DFT results

- La2Ru3Co [R-3m]: DFT-PBEsol net magnetic moment 0.1 μB per atom
- gupeiite (Fe<sub>3</sub>Si), under uniaxial strain of -2.4% in the [110] direction: DFT-HSE06 net magnetic moment 2.0 μB per atom [experiment: unstrained Fe3Si (DO3, Fm-3m): saturation moment per atom 1.2 μB (extrapolated to 0 K)]
- NiPd<sub>2</sub>Ta [P4/mmm, No. 123], (001) biaxial strain, ε<sub>∥</sub> = -3.6%, ε<sub>⊥</sub> = 0: DFT-PBEsol net magnetic moment 0.0 μB per atom
- Ni<sub>7</sub>Co [Fm-3m, No. 225]: TM net magnetic moment 0.8 μB per atom
- EuC<sub>2</sub> [I4/mmm, No. 139]: OFR2 net magnetic moment 2.2 μB per atom [experiment: EuC2 (C2/c): saturation moment per atom 2.233 μB (ceramic, 2.5 K, vibrating sample magnetometry up to 14 T)]
- CeNa<sub>2</sub>CsCl<sub>6</sub> [R3, No. 146]: optB88-vdW+U net magnetic moment 0.1 μB per atom
- Co<sub>4</sub>La<sub>2</sub>AsP<sub>3</sub> [Amm2, No. 38]: DFT-r2SCAN net magnetic moment 0.3 μB per atom
- CrBiF<sub>6</sub> [R-3, No. 148]: DFT-r2SCAN net magnetic moment 0.4 μB per atom
- NiPt [R-3m, No. 166]: GAM net magnetic moment 0.5 μB per atom [experiment: NiPt (disordered, Fm-3m): saturation moment per atom 0.25 μB (disordered, vibrating sample magnetometer)]
- AuPt<sub>3</sub>Ru<sub>2</sub>V<sub>2</sub> [Fmmm, No. 69]: DFT-r2SCAN (remark: doubtful) net magnetic moment 0.1 μB per atom
- InZnMoF<sub>6</sub> [P312, No. 149]: DFT-r2SCAN net magnetic moment 0.3 μB per atom
- HfCrAs<sub>2</sub> [P-3m1, No. 164]: r²SCAN+rVV10 net magnetic moment 0.0 μB per atom
- CoNiCu2 [I-4m2]: MS-B86bl net magnetic moment 0.6 μB per atom
- Co3Ge [Pm-3m]: DFT-r2SCAN net magnetic moment 1.2 μB per atom
- NbTiO<sub>4</sub> [I-4m2, No. 119], uniaxial ε_[001] = +2%, ε<sub>⊥</sub> = 0: DFT-PBEsol net magnetic moment 0.1 μB per atom
- NbMoSeTe3 [P3m1]: PBEsol+SOC net magnetic moment 0.0 μB per atom
- MoSnO<sub>4</sub> [I4<sub>1</sub>md, No. 109]: SCAN (remark: not the ground state) net magnetic moment 0.3 μB per atom
- Co<sub>3</sub>Mn [R-3m, No. 166]: HISS net magnetic moment 2.5 μB per atom [experiment: Co0.75Mn0.25 (alloy, Fm-3m): saturation moment per atom 0.5 μB (magnetisation)]
- V<sub>2</sub>BaF<sub>6</sub> [P-31m, No. 162]: PBEsol+SOC (remark: not the ground state) net magnetic moment 0.7 μB per atom
- InMn<sub>3</sub>C [Pm-3m, No. 221]: HISS net magnetic moment 2.4 μB per atom
- BiCr<sub>2</sub>AgCl<sub>8</sub> [I422, No. 97]: EV93 (remark: not the ground state) net magnetic moment 0.7 μB per atom
- Cu<sub>3</sub>Ti [P4/mmm, No. 123]: DFT-r2SCAN (remark: doubtful) net magnetic moment 0.4 μB per atom
- pyrochlore V<sub>2</sub>Lu<sub>2</sub>O<sub>7</sub>, under 3 GPa: revTPSS net magnetic moment 0.2 μB per atom [experiment: V2Lu2O7 (pyrochlore, Fd-3m) at ambient pressure: saturation moment per atom 0.169 μB (4.2 K)]
- FeTiO<sub>3</sub> [Amm2, No. 38]: DFT-HSE06 net magnetic moment 0.8 μB per atom
- NiAuMn [I4mm, No. 107]: DFT-PBEsol (remark: not the ground state) net magnetic moment 1.3 μB per atom
- TaWCo4 [Cmmm]: AM05+SOC net magnetic moment 0.3 μB per atom
- InZnAgMn [P4mm, No. 99]: AM05 net magnetic moment 0.8 μB per atom
- Ta2VFe2Co [C2/m]: r²SCAN+rVV10 (remark: doubtful) net magnetic moment 0.8 μB per atom
- Fe<sub>3</sub>Ge [Fm-3m, No. 225], under uniaxial strain of +2.4% in the [111] direction: DFT-PBEsol net magnetic moment 1.3 μB per atom [experiment: unstrained Fe3Ge (Fm-3m): saturation moment per atom 1.323 μB (saturation magnetisation)]
- VBrCl [P3m1, No. 156]: HSE06+D3(BJ) (remark: not the ground state) net magnetic moment 1.0 μB per atom
- AlNiCo<sub>2</sub> [P4/mmm, No. 123], under uniaxial strain of -1% in the [110] direction: HSE03 net magnetic moment 0.9 μB per atom
- VSe [P6<sub>3</sub>/mmc, No. 194], under uniaxial strain of -2% in the [0001] direction: DFT-r2SCAN (remark: not the ground state) net magnetic moment 1.5 μB per atom